Simulation summary

gallium(III) nitride by r²SCAN -> bulk modulus B 197 GPa [observed: bulk modulus = 210 GPa (isotropic average of measured elastic constants)]
zinc imide (P2₁3, cubic) by r²SCAN -> volume 11.6 Å3/atom